PbTiO3 [R3m], +2% uniaxial strain along [0001]
functional: GGA-PBEsol
computed energy band gap: 2.20 eV

NbTaO5 [No. 6], -1% biaxial strain in the (010) plane
functional: GGA-PBE
a: 3.828 Å
unit-cell edge length b: 3.888 Å
cell parameter along the c axis: 6.771 Å
theoretical density: 6.061 g/cm^3
average nearest-neighbour interatomic distance: 1.928 Å
shortest Nb–neighbor distance in the first coordination shell: 1.866 Å

ilmenite-type MnNiO3 [R-3]
functional: r2SCAN+rVV10
C44: 114.6 GPa
maximum spin magnetic moment on a single atom: 2.410 Bohr magnetons
νH: 0.279
polycrystalline longitudinal elastic wave velocity vl: 8.007 km s⁻¹
polycrystalline transverse sound velocity: 4.430 km s⁻¹
ΘD (elastic): 700.9 K
observed: ordered moment = 2.2 μB (for Mn, neutron diffraction)

SnSi3 [No. 156], -0.8% uniaxial strain along [11-20]
functional: DFT-LDA
V/N: 22.8 Å³ per atom

WTaO4 [No. 47]
functional: r2SCAN meta-GGA
V/N: 11.4 Å³ per atom

Al2LuScO6 [No. 164]
functional: MACE-MPA-0 (machine-learned potential)
V/N: 11.0 Å³ per atom

Ti3HfO8 [No. 115]
functional: PET-OMAD-S (machine-learned potential)
V/N: 11.9 Å³ per atom

hexagonal close-packed Sn
functional: PBE+rVV10L
V/N: 27.1 Å³ per atom
observed: Sn (I41/amd): volume = 27.06 Å³/atom (298 K, diffraction)

Cd2HgZnS4 [P3m1], +0.8% biaxial strain in the (0001) plane
functional: HSE06@PBE
computed energy band gap: 1.58 eV

W2SeTe3 [No. 156], -3% uniaxial strain along [1-100]
functional: rev-vdW-DF2
a: 3.403 Å
cell parameter along the c axis: 13.94 Å
theoretical density: 9.683 g/cm^3
average nearest-neighbour interatomic distance: 2.657 Å
shortest Te–neighbor distance in the first coordination shell: 2.708 Å
d_max from Te to its first coordination shell: 2.736 Å

TaNbSi2 [No. 123]
functional: r2SCAN meta-GGA
C13: 50.82 GPa
C33: 383.8 GPa
C44: 39.45 GPa
νH: 0.303
polycrystalline longitudinal elastic wave velocity vl: 5.668 km s⁻¹
polycrystalline transverse sound velocity: 3.011 km s⁻¹

TiSi4C5 [No. 160], +2% biaxial strain in the (0001) plane, other dimensions held
functional: GGA-PBE
orientationally averaged effective hole mass (harmonic average): 0.804 m_e

Tl2Cs2Br3F3 [No. 160]
functional: WC
electron effective mass: 0.49 m_e

W2TaNb [No. 123]
functional: SevenNet-0 (machine-learned potential)
enthalpy of formation: -0.17 eV/atom

anatase-type SnO2 [I41/amd]
functional: PET-OMAD-S (machine-learned potential)
V/N: 13.7 Å³ per atom
observed: SnO2 (P42/mnm): volume = 11.91 Å³/atom (diffraction)

2H-ZnS, +1% biaxial strain in the (0001) plane
functional: GGA-PBE
low-frequency dielectric constant: 9.4
observed: unstrained ZnS (phase not stated): static permittivity = 8.3 (bulk value)

Sc3GaAl2N6 [Cm]
functional: GGA-PBEsol
V/N: 12.2 Å³ per atom

Al2PAs [No. 160], on the lattice of Ga2PAs
functional: GFN1-xTB (tight binding)
G_VRH: 30.22 GPa
aggregate Young's modulus Y (VRH): 74.32 GPa
C11: 92.28 GPa
C12: 27.43 GPa
C13: 19.20 GPa
C33: 96.22 GPa

AlBN2 [P-4m2], -2.4% biaxial strain in the (001) plane
functional: PET-OMat-S+D3(BJ) (machine-learned potential)
V/N: 7.8 Å³ per atom

SnInAg5Sb [No. 25], +3% biaxial strain in the (001) plane, other dimensions held
functional: GGA-PBE
DOS within ~0.2 eV of EF: 0.311 states/eV per atom

VCl2 [No. 12], -2% biaxial strain in the (001) plane
functional: PBE+D3(BJ)
remark: doubtful
orientationally averaged effective hole mass (harmonic average): 7.369 m_e

MoSnS2Se2 [No. 156]
functional: DFT-LDA
DOS within ~0.2 eV of EF: 0.274 states/eV per atom

Pb6SeS2Te3 [P31m]
functional: r2SCAN meta-GGA
orientationally averaged effective hole mass (harmonic average): 0.532 m_e

SnCsIBr2 [No. 123], +1% uniaxial strain along [110]
functional: r2SCAN meta-GGA
computed energy band gap: 0.50 eV
observed: unstrained SnCsIBr2 (phase not stated): optical gap = 1.65 eV (Tauc plot)

Ge3Si [No. 164], +2% biaxial strain in the (11-20) plane, other dimensions held
functional: GFN1-xTB (tight binding)
remark: without LO-TO splitting
maximum zone-center phonon frequency (no LO-TO splitting): 300 1/cm

Rb2S3 [No. 36], -1% biaxial strain in the (100) plane
functional: GLLB-SC
remark: doubtful
orientationally averaged effective hole mass (harmonic average): 4.563 m_e

cinnabar CdTe [No. 152]
functional: HSE06@PBE
computed energy band gap: 0.84 eV
observed: CdTe (F-43m): band gap = 1.5 eV (bulk)

zinc-blende SiGe [F-43m]
functional: GW (G₀W₀@PBE)
computed energy band gap: 1.04 eV
observed: Si0.5Ge0.5 (alloy, amorphous): optical gap = 1.45 eV (film, hydrogenated a-Si,Ge:H, about 50 at.% Ge, glow discharge, Tauc plot)

Ga4Al3N4P3 [Cm]
functional: DFT-LDA
computed energy band gap: 0.27 eV

NbOCl3 [No. 113], +3.6% uniaxial strain along [100], other dimensions held
functional: HSE06@PBE
computed lowest direct band-gap energy E_dir: 4.624 eV

CuNaH2S2 [No. 49], -0.5% biaxial strain in the (010) plane
functional: GGA-PBE
V/N: 17.0 Å³ per atom

GaAlN2 [Pmn21], +2.4% uniaxial strain along [100], other dimensions held
functional: GGA-PBE
orientationally averaged effective hole mass (harmonic average): 0.578 m_e
energy relative to the unstrained structure: 6.635 meV per atom
uniaxial stress σ (positive in tension): 7.932 GPa